Simulation summary

DFT-PBEsol predicts that tetragonal SnV2 [I4/mmm] ((100) in-plane biaxial strain of -2%) has a volume per atom of 15 Å³ per atom.

DFT (LDA) predicts that tetragonal CuSrO2 ((001) in-plane biaxial strain of -1.6%) has a volume per atom of 12 Å³ per atom.

DFT-r2SCAN predicts that trigonal Cd8S3SeTe4 [P3m1] has a volume per atom of 31 Å³ per atom.

DFT-HSE06 gives tetragonal yttrium orthoniobate a volume per atom of 12 Å³ per atom. Experimentally, YNbO4 (C2/c) has a volume of 12.36 Å³/atom (diffraction).

PET-OMat-S (machine-learned potential) predicts that cubic SnCuRhTi [F-43m] has a volume per atom of 16 Å³ per atom.

DFT (LDA) gives rhombohedral YRbS2 [R3m] a volume per atom of 26 Å³ per atom. As measured, YRbS2 (R-3m) has a volume of 26.95 Å³/atom (302 K, diffraction).

MACE-MPA-0 (machine-learned potential) predicts that monoclinic Ca4BaTe5 [C2/m] has a volume per atom of 35 Å³ per atom.

DFT-PBEsol predicts that NiAs-type MgTe [P63/mmc] has a volume per atom of 26 Å³ per atom. When MgTe (P63mc) is measured, the volume is 33.00 Å³/atom (diffraction).

MACE-MPA-0 (machine-learned potential) gives tetragonal bismuth antimonate (BiSbO4) [I4_1/a] a volume per atom of 14 Å³ per atom. As measured, BiSbO4 (C2/c) has a volume of 12.86 Å³/atom (293 K, diffraction).

HSEsol predicts that Ir10NiAg [I4/mmm] has a volume per atom of 14 Å³ per atom.

BLYP gives trigonal PdRb2F6 [P-3m1] a volume per atom of 18 Å³ per atom. Experimentally, PdRb2F6 (Fm-3m) has a volume of 17.48 Å³/atom (diffraction).

r2SCAN+rVV10 gives rhombohedral Sn2InCuO6 [R3] a volume per atom of 12 Å³ per atom.